DFT results

Task: estimate the r2SCAN result for Mg1 Sc1 Ta1 [No. 156] (remark: doubtful: two programs disagree under PBEsol).
Answer: λ 0.452

Q: What does optB88-vdW give for PdSe2 [P21/c] (-1% biaxial strain in the (001) plane)?
A: The strain energy per atom is 0.619 meV per atom and the average in-plane stress (tensile positive) is -0.354 GPa.

Q: What does HSE06 give for Cd1 Mg1 Se2 [No. 123]?
A: The cell volume per atom is 21.9 Å³ per atom.

Q: What does PET-OMAD-S (machine-learned potential) give for As4 Bi1 Ga2 In3 [No. 160]?
A: The compression modulus is 50 GPa.

Q: What does HSE12s give for CaPdAlSi2 [I-4m2]?
A: The wavenumber of the lowest-lying optical phonon at the Brillouin zone centre (negative if imaginary) is 90.16 1/cm.

Task: estimate the r2SCAN+SOC result for C3 In2 N6 [No. 155].
Answer: ΔE_f 0.00 eV/atom

Q: What does PBEsol give for Al1 In1 P1 Sb1 [No. 26]?
A: The longitudinal wave speed c_L in a polycrystal is 4.654 km/s, the aggregate shear-wave velocity V_S is 2.534 km/s and the θ_D^el is 281.2 K.

Q: What does PBEsol give for C1 N3 Ru1 Ti3 [No. 25] (remark: without LO-TO splitting)?
A: The highest optical phonon frequency at Γ is 751 1/cm.

Q: What does HSE06 give for orthorhombic plumbous oxide (ε_biax = +0.5% in the (100) plane)?
A: The theoretical minimum direct band gap is 3.269 eV.
In experiments on unstrained PbO (P4/nmm), the smallest direct gap is 2.84 eV (300 K, optical absorption).

Q: What does PBEsol give for Ni2 Pt1 Ru1 Si2 [No. 99]?
A: The compression modulus is 244 GPa.

Task: estimate the PBEsol result for Ni1 Rh1 Zn2 [No. 123].
Answer: compression modulus 187 GPa

Q: What does HSE06 give for Ag1 Ga2 Li1 Te4 [No. 82] (+3.6% [110] uniaxial strain, lateral dimensions fixed)?
A: The mean nearest-neighbor separation is 2.688 Å, the shortest Li–X distance (X in the first shell) is 2.792 Å and the longest Li bond length in the first coordination shell is 2.831 Å.

Task: estimate the SOGGA result for Ag1 Ga2 Na1 Te4 [No. 82] (remark: doubtful).
Answer: direction-averaged optical dielectric constant 9.416 and polarization-averaged long-wavelength refractive index 3.069

Task: estimate the PET-OMAD-S (machine-learned potential) result for Mg1 Pt2 Sr1 Zn1 [No. 119] (remark: without LO-TO splitting).
Answer: highest optical phonon frequency at Γ 290 1/cm

Q: What does r2SCAN give for calcium dioxide [No. 15] (ε_biax = -1.5% in the (001) plane) (remark: without LO-TO splitting)?
A: The highest optical phonon frequency at Γ is 902 1/cm.

Task: estimate the PBEsol result for As2 La6 Sb1 Te3 [No. 12].
Answer: theoretical energy gap 0.00 eV

Q: What does r2SCAN+SOC give for Al1 Cu5 [No. 216]?
A: The density of states within about 0.2 eV of the Fermi energy is 0.439 states/eV per atom.

Task: estimate the PBEsol result for Sc2SeS [R-3m].
Answer: elastic stiffness coefficient c13 73.72 GPa, elastic stiffness coefficient c33 152.2 GPa, elastic stiffness coefficient c44 76.38 GPa, Drude ħω_p (rms average over x, y and z) 4.040 eV, ω_p (basal plane) 4.540 eV and unscreened plasma frequency along c 2.781 eV

Q: What does HSE06 give for WVC2 [P-6]?
A: The cell volume per atom is 10.4 Å³ per atom.

Q: What does PET-OMat-S (machine-learned potential) give for Au1 Cu4 Zr1 [No. 216]?
A: The cell volume per atom is 14.1 Å³ per atom.

Task: estimate the QSGW result for AlTaO4 [F-43m].
Answer: theoretical minimum direct band gap 8.916 eV

Q: What does rVV10 give for Hf1 Se2 Sn1 Te2 [No. 164] (remark: without LO-TO splitting)?
A: The highest optical phonon frequency at Γ is 188 1/cm.

Task: estimate the HSEsol+SOC result for Bi2 Nb1 O8 Ta1 [No. 3].
Answer: cell volume per atom 12.9 Å³ per atom

Q: What does PBEsol give for F8 Sr1 Y2 [No. 12] (-1% uniaxial deformation along [001])?
A: The theoretical minimum direct band gap is 7.209 eV.